* clinopyroxene CrLiGe₂O₆ (space group P2₁/c): r2SCAN+U formation energy -2.1 eV per atom
* S2BrCl (space group P1): r2SCAN+rVV10 calculated band gap 2.1 eV
* AuRu(PO4)2 (space group P-1): r²SCAN bulk over shear modulus 1.83, longitudinal sound speed 4.64 km/s, transverse sound speed 2.61 km/s, mean sound speed 2.90 km/s, Debye temperature 370 K, minimum lattice thermal conductivity 1.0 W/(m K)
* La8Zn2Ga (space group C2/m): r²SCAN reflectance (450 nm) 68 %, reflectance (550 nm) 67 %, reflectance (633 nm) 67 %, reflectance (650 nm) 67 %
* Pt₂BaSbAs (space group P2₁/m): r²SCAN reflectance (450 nm) 31 %, reflectance (550 nm) 46 %, reflectance (633 nm) 56 %, reflectance (650 nm) 57 %
* Th₂PCl₂ (space group P-3m1): r2SCAN+rVV10 formation energy -2.0 eV per atom
* ScMgCsSe₃ (space group P2₁/m): r2SCAN+rVV10 electron density of states mass 1.8 m_e, effective density of conduction states at 300 K 6.2e+19 per cm³, distance to the next conduction band 0.26 eV, hole mass 1.1 m_e, hole density of states mass 1.2 m_e, effective density of valence states at 300 K 3.3e+19 per cm³
* SbP₂O₇ (space group P2₁): r²SCAN volume 14 Å³ per atom [experiment: SbP2O7 (P21/c): volume 13.17 Å³/atom (diffraction)]